First-principles data

DFT (PBEsol) run on Fe3Sn2 [R-3m], -1.5% biaxial strain in the (0001) plane finished: magnetic moment = 1.18 μ_B/atom [measured: unstrained Fe3Sn2 (R-3m): net moment 1.18 μB/atom (roughly, at 5 K)]
HISS run on MnLaSbO6 [P312], 3 GPa finished: magnetic moment = 0.33 μ_B/atom
HSE06 hybrid DFT run on Mn2GeCl6 [C2/m], spins 90° spiral finished: magnetic moment = 0.00 μ_B/atom
r2SCAN meta-GGA run on Fe10Si [C2/m], spins ferromagnetic finished: magnetic moment = 2.29 μ_B/atom
BEEF-vdW run on NiPd4 [R-3m], ferromagnetic (0001) planes stacked antiferromagnetically finished: magnetic moment = 0.00 μ_B/atom
HSE06+D3(BJ) run on VHf2S2Se4 [P-3m1], uniaxial [0001] strain of +0.8% finished: magnetic moment = 0.11 μ_B/atom
rev-vdW-DF2 run on Mn2GeBr6 [P-31m], P-31m-type order, 33% pairs of dissimilar atoms finished: magnetic moment = 1.11 μ_B/atom
HSE06 hybrid DFT run on Ce2Li2O2TeS [Imma] finished: magnetic moment = 0.25 μ_B/atom
DFT (PBEsol) run on Cu3Co5 [R-3m] finished: magnetic moment = 1.00 μ_B/atom
r²SCAN+SOC run on Tl3Er [Pm-3m] finished: magnetic moment = 0.00 μ_B/atom
optB86b-vdW+U run on HfMn2TeO8 [Cmmm], ferromagnetic (001) planes stacked antiferromagnetically finished: magnetic moment = 0.00 μ_B/atom
vdW-DF-cx run on VCsAs2O7 [C2] finished: magnetic moment = 0.18 μ_B/atom
DFT-LDA run on SrOsF6 [R-3m] finished: magnetic moment = 0.25 μ_B/atom
HISS run on Al4Fe2Mn [R-3m] finished: magnetic moment = 0.97 μ_B/atom
optPBE-vdW run on NbMn2CuO6 [R3] finished: magnetic moment = 0.20 μ_B/atom
PBEsol+SOC run on Co2FeSi [Fm-3m], +3.6% shear strain between [001] and [110] finished: magnetic moment = 1.29 μ_B/atom [measured: unstrained Co2FeSi (Fm-3m): saturation moment per atom 1.49 μB (bulk)]
r2SCAN meta-GGA run on TaTiO4 [P2_12_12] finished: magnetic moment = 0.17 μ_B/atom
mBEEF run on Heusler FeCo2Ge [Fm-3m], +2% biaxial strain in the (001) plane, other dimensions held finished: magnetic moment = 1.50 μ_B/atom [measured: unstrained FeCo2Ge (Fm-3m): net moment 1.44 μB/atom]
PBEsol+SOC run on Sn3CoMn2 [Cmmm] finished: magnetic moment = 0.81 μ_B/atom
DFT (PBEsol) run on Sc2Pr2CaO7 [I4/mmm], with the lattice vectors of SrPr2Sc2O7 finished: magnetic moment = 0.33 μ_B/atom
PBEsol+U run on UNaK2Br6 [Fm-3m] finished: magnetic moment = 0.30 μ_B/atom
r2SCAN meta-GGA run on VTiO4 [Pmn2_1] finished: magnetic moment = 0.17 μ_B/atom
DFT (PBEsol) run on PtCu4Co2Mn [Fmm2], with the lattice vectors of MnCo2Ni4Pt finished: magnetic moment = 0.89 μ_B/atom
DFT (PBEsol) run on FeCsI3 [P6_3/mmc], ferromagnetic (0001) planes stacked antiferromagnetically finished: magnetic moment = 0.00 μ_B/atom
r2SCAN meta-GGA run on Co6MnTi [P4/mmm], (001) biaxial strain, ε = +1.5% (remark: doubtful) finished: magnetic moment = 1.48 μ_B/atom
DFT (PBEsol) run on Pd6MnTi [P4/mmm], 10 GPa finished: magnetic moment = 0.52 μ_B/atom
r2SCAN meta-GGA run on CeTeF [P4/nmm] finished: magnetic moment = 0.33 μ_B/atom
DFT (PBEsol) run on SnCo7 [Fm-3m], uniaxial [110] strain of +0.8% finished: magnetic moment = 1.22 μ_B/atom
OFR2 run on Cu2Co5Ru [Immm] finished: magnetic moment = 1.19 μ_B/atom
DFT (PBEsol) run on Fe5B2Ga [I4/mcm], with the lattice vectors of Fe5B2Si finished: magnetic moment = 1.03 μ_B/atom
r2SCAN meta-GGA run on FeSc2CaO6 [R-3] finished: magnetic moment = 0.20 μ_B/atom
HSE12s run on Pb3SnZn2Rh8Fe2 [I4/mmm], uniaxial [001] strain of +1.6% (remark: doubtful: the run may have ended in a false, metastable or unconverged electronic or spin state) finished: magnetic moment = 0.55 μ_B/atom